Simulation summary

When Sn₂Te₄V in P1̄, No. 2 is calculated with PET-OMat-S (machine-learned potential), the θ_D^el is 168.3 K.
We ran PET-OMat-S (machine-learned potential) on CoRh₂ in C2/m, No. 12 and found that its θ_D^el is 413.1 K.
When B₂BaHfO₆ in R3̄, No. 148 is calculated with r2SCAN, the θ_D^el is 399.6 K.
When Ba₂F₂HgSe₂ in P4̄m2, No. 115 is calculated with WC, the θ_D^el is 218.8 K.
We ran r2SCAN on NiSi in C2/m, No. 12 and found that its θ_D^el is 575.7 K. In experiments on NiSi (Pnma), the Debye temperature is 497 K (single crystal, calorimetric, T^3 term of the low-temperature specific heat).
When Al₂FePt in P4/mmm, No. 123 is calculated with HSE06, the θ_D^el is 460.9 K.
When Br₂ClNa₃ in P3̄m1, No. 164 is calculated with r2SCAN, the θ_D^el is 251.7 K.
We ran PBEsol on In4GaN4As in I-4m2 and found that its θ_D^el is 284.4 K.
When CTi₂ in P3̄m1, No. 164 (fixed CV₂ cell) is calculated with PBEsol, the θ_D^el is 654.5 K.
We ran PBEsol on CuF₆Rb in R3̄m, No. 166 and found that its θ_D^el is 141.6 K.
When CrMnW₂ in Fm3̄m, No. 225 (fixed Nb₂CrMn cell) is calculated with PBEsol, the θ_D^el is 373.7 K.
When Bi₂KLaLi₂ in P3̄m1, No. 164 is calculated with r2SCAN, the θ_D^el is 201.8 K.